We ran r2SCAN+U on Nd3 Ni2 O9 Ta1 in P2₁/c (remark: without scattering by spins) and found that its average κL at room temperature without isotope scattering (r2SCAN+U, phonon BTE) is 3.13 W m-1 K-1. We ran r2SCAN on a (11̄1)-oriented Ge4 O11 Te1 surface in P1̄ and found that its VBM depth below vacuum is 8.00 eV. When Li3 Ta1 Te4 in P4̄3m is calculated with r2SCAN+rVV10, the enthalpy of formation is -0.74 eV/atom. When CdTiSnS4Cl2 in P3m1 is calculated with HSE06, the calculated Eg (direct) is 1.47 eV. We ran r2SCAN on Cs3 F2 O6 Sc1 Si2 in P3̄m1 and found that its net magnetization is 0.00 μ_B/atom. When O7 Tl2 V3 in P31c is calculated with r2SCAN+U (remark: the magnetic order is undecided), the largest local moment is 0.74 μ_B and the magnetization is 0.18 T. When Mg1 Ni4 Zr1 in F4̄3m is calculated with r2SCAN, the net magnetization is 0.00 μ_B/atom. When Mg5Te4S in I-4m2 is calculated with r2SCAN+rVV10, the enthalpy of formation is -1.12 eV/atom. When C₁₀H₁₇ in P1̄ is calculated with the Bethe-Salpeter equation (on r2SCAN's bands), the S1 exciton binding energy (BSE) is 0.992 eV, the energy offset ΔE of the lowest optically bright exciton from the lowest singlet state is 0.000 meV, the energy difference ΔE between the first non-dark singlet state and the lowest singlet state is 0.000 meV, the total oscillator strength f_tot of the first bright exciton is 4.68 per nm³, the oscillator strength of the first bright exciton along its strongest polarization direction is 14.0 per nm³ and the ΔEST is 2173.8 meV. When the (101̄4) facet of AgCrS₂ (silver chromium disulfide) in R3m is calculated with r2SCAN, the surface energy is 0.58 J/m^2. When a (112̄1)-oriented Mg1 Te5 Zn4 surface in P3m1 is calculated with r2SCAN+rVV10, the surface energy is 0.45 J/m^2. We ran Boltzmann equation in r2SCAN+rVV10 on Zn2Sn2Sb3As in C2 and found that its proportion of κ_lat due to interband phonon tunnelling at room temperature (r2SCAN with vdW interactions) is 1.00 %, its max/min LTC anisotropy at room temperature (DFT-r2SCAN + BTE) is 1.02, its lattice thermal conductivity along the least conductive direction at room temperature (BTE, r2SCAN) is 10.87 W m-1 K-1, its mean phonon Γ/ω (r2SCAN+vdW, 300 K) is 1.1 % and its isotropic average of the lattice thermal conductivity tensor at room temperature (Boltzmann transport, r2SCAN meta-GGA) is 10.97 W m-1 K-1. When BiVO₄ (bismuth vanadium tetraoxide) in C2 is calculated with r2SCAN, the net magnetization is 0.00 μ_B/atom. We ran r2SCAN with spin-orbit coupling on Ba3 Bi1 C4 Cs4 F3 O12 Se1 in Pm and found that its VB-edge spin splitting Δv from r2SCAN is 115 meV, its linear spin-splitting coefficient at the valence band maximum (r2SCAN) is 3.30 eV Å, its Rashba contribution to the spin texture at the valence band edge (r2SCAN) is 49 %, its fraction of the valence-band-edge spin texture along a single axis (r2SCAN) is 100 % and its overall weight of one spin axis in the VB-edge spin texture with the r2SCAN meta-GGA is 100 %. We ran r2SCAN on a (331)-oriented Ga2 Hf1 Mo1 Ta8 surface in Cccm and found that its surface energy is 2.31 J/m^2. We ran r2SCAN+rVV10 on Ag1 Al1 Ga1 Na1 O4 in P2₁ and found that its mean atomic volume is 12.8 Å³/atom. We ran full matrix elements in PBEsol, on HSE06's bands on Hg2GeSe4 in I-4 (carriers: holes) and found that its hole mobility calculated with full matrix elements is 65 cm²/Vs. We ran r2SCAN on the (01-13) surface of NaSr2Ta3O9 in P-3c1 and found that its surface energy is 1.31 J/m^2. We ran PBEsol on Ru4Pd2Ag7Zn2Ge3 in P4/mmm and found that its shear modulus is 59 GPa and its Young's modulus is 157 GPa. We ran r2SCAN on Ba2CaMg2As2F4 in I4/mmm and found that its mean atomic volume is 20.5 Å³/atom. We ran r2SCAN on the (010) facet of CdAs₂ (cadmium diarsenide) in C222₁ and found that its surface energy is 0.42 J/m^2. We ran r2SCAN+U on Na5NiO4 in Pbca and found that its net magnetization is 0.00 μ_B/atom. When Fr2CsH3 in Cmcm is calculated with r2SCAN, the mean atomic volume is 31.3 Å³/atom. We ran r2SCAN+rVV10 on hexagonal Ag2O in P-3m1 and found that its mean atomic volume is 13.9 Å³/atom. Experiment gives Ag2O (Pn-3m) a volume of 17.50 Å³/atom (diffraction).